Crystal & Space group & System & Theory & Remark & Result & experiment \\
\hline
SrAl4 & I4/mmm & - & GGA-PBEsol & without LO-TO splitting & highest zone-center phonon frequency 374 cm-1 & - \\
CS$_2$ & Cmce, No. 64 & pressurized to 3 GPa & r2SCAN+D3(BJ) & - & lowest optical phonon at the zone centre (negative if imaginary) 67.44 cm⁻¹ & - \\
L12 TaRh$_3$ & - & under uniaxial strain of -3.6% in the [110] direction & PBEsol+SOC & - & volume 14.0 Å³/atom & unstrained TaRh3 (Pm-3m): volume = 14.38 Å³/atom (diffraction) \\
ordered Ge$_{1.5}$Si$_{1.5}$C & Pmm2, No. 25 & - & GGA-PBEsol & - & volume 15.7 Å³/atom & - \\
ordered Rb$_{0.5}$K$_{0.5}$ZnP & P-3m1, No. 164 & - & HSE & - & calculated smallest direct gap 1.498 eV; hole mass (harmonic mean over directions) 0.233 m_e & - \\
ordered CsAlSe$_{1.5}$S$_{0.5}$ & Pm, No. 6 & - & rev-vdW-DF2 & - & energy of mixing from CsAlS2 and CsAlSe2 in the Ama2 structure -3.216 meV/atom & - \\
Nb2TeSe3 & P3m1 & - & rVV10 & - & volume 23.9 Å³/atom & - \\
RbNa$_5$H$_6$ & P-62m, No. 189 & - & DFT-LDA & - & mean electron effective mass 0.53 m_e & - \\
Cd5HgSe4Te2 & P3m1 & - & SevenNet-0 (machine-learned potential) & - & bulk modulus 39 GPa & - \\
LiCuGa2Se4 & I-42m & - & AM05 & - & hole mass (harmonic mean over directions) 0.363 m_e & - \\
Ba3Zn2P4 & C2/m & - & HSE & - & calculated band gap 0.23 eV & - \\
RuCoGaGe & F-43m, No. 216 & - & MACE-MPA-0 (machine-learned potential) & - & shear modulus (Hill average) 58.26 GPa; Young's modulus (Hill average) 159.2 GPa; elastic constant C11 283.8 GPa; elastic constant C12 156.9 GPa; elastic constant C44 55.02 GPa; Poisson's ratio (Hill average) 0.367 & - \\
ordered AlP$_{0.5}$As$_{0.25}$Sb$_{0.25}$ & Amm2, No. 38 & - & HSE & - & calculated band gap 1.07 eV & - \\
α-Sn & Fd-3m & +1.2% biaxial strain in the (001) plane & TM & - & density of states within about 0.2 eV of the Fermi level 0.044 states/eV per atom; energy relative to the unstrained cell 1.285 meV/atom; mean in-plane stress, positive in tension 0.753 GPa & - \\
Zr$_2$CN & Pmma, No. 51 & - & rSCAN & - & formation energy -1.41 eV/atom & - \\
Ga$_3$Al$_3$P$_2$Sb$_4$ & P3m1, No. 156 & under uniaxial strain of +1.5% in the [11-20] direction & r²SCAN & - & mean transverse strain -0.363 % & - \\
Cr$_2$MoSi & Ama2, No. 40 & - & MACE-MPA-0 (machine-learned potential) & - & bulk modulus 241 GPa & - \\
ScInSe2 & P63/mmc & +1% biaxial strain in the (0001) plane & GGA-PBEsol & - & lowest optical phonon at the zone centre (negative if imaginary) 41.61 cm⁻¹ & - \\
Pb$_4$SnS$_4$Se & R-3m, No. 166 & - & MACE-MPA-0 (machine-learned potential) & without LO-TO splitting & highest zone-center phonon frequency 238 cm-1 & - \\
WRh & P4/mmm, No. 123 & - & DFT-LDA & without LO-TO splitting & highest zone-center phonon frequency 185 cm-1 & - \\
NiAu$_4$ & I4/m, No. 87 & - & GGA-PBEsol & - & volume 15.7 Å³/atom & - \\
InGaNAs & Pm & - & MS0 & - & density of states within about 0.2 eV of the Fermi level 0.150 states/eV per atom & - \\
ordered Mg$_{0.2}$Hg$_{0.8}$Se$_{0.8}$Te$_{0.2}$ & I-4m2, No. 119 & - & HISS & - & calculated smallest direct gap 0.556 eV; hole mass (harmonic mean over directions) 0.153 m_e & - \\
BaIrF$_6$ & R-3m, No. 166 & - & GGA-PBEsol & - & volume 14.5 Å³/atom & BaIrF6 (R-3): volume = 14.38 Å³/atom (293 K, diffraction) \\
PbSi$_4$O$_9$ & C2, No. 5 & - & HSE06+BSE & - & binding energy of the lowest direct exciton 0.857 eV; refractive index at 589 nm with excitons 1.881 & - \\
HfNi$_6$Sn & P-6m2, No. 187 & - & MACE-MPA-0 (machine-learned potential) & - & volume 12.9 Å³/atom & - \\
Ca2PdZn3 & R-3m & - & GGA-PBEsol & - & formation energy -0.43 eV/atom & - \\
NbTe$_2$Br$_2$ & P-1, No. 2 & +4.5% (001) biaxial strain, out-of-plane dimension fixed & rVV10 & - & lowest optical phonon at the zone centre (negative if imaginary) 44.28 cm⁻¹ & - \\
Y$_6$Co$_4$NiPd & I4/mmm, No. 139 & +2.4% uniaxial deformation along [100], cell otherwise fixed & r²SCAN & - & net magnetic moment 0.19 μB/atom & - \\
LiYS$_2$ & I4$_1$/amd, No. 141 & - & GGA-PBEsol & - & mean electronic relative permittivity 6.316; long-wavelength refractive index (mean over directions) 2.513; birefringence (extraordinary less ordinary index) -0.057 & - \\
TiZn2Ge & P4/mmm & - & GGA-PBEsol & - & elastic constant C13 74.36 GPa; elastic constant C33 180.2 GPa; elastic constant C44 71.81 GPa; Drude plasma energy (mean over directions) 5.261 eV; Drude plasma energy (in the basal plane) 5.465 eV; Drude plasma energy (along c) 4.827 eV & - \\
Zn$_2$Si & Fm-3m, No. 225 & +2% (001) biaxial strain, out-of-plane dimension fixed & HSE12s & - & calculated band gap 0.00 eV & - \\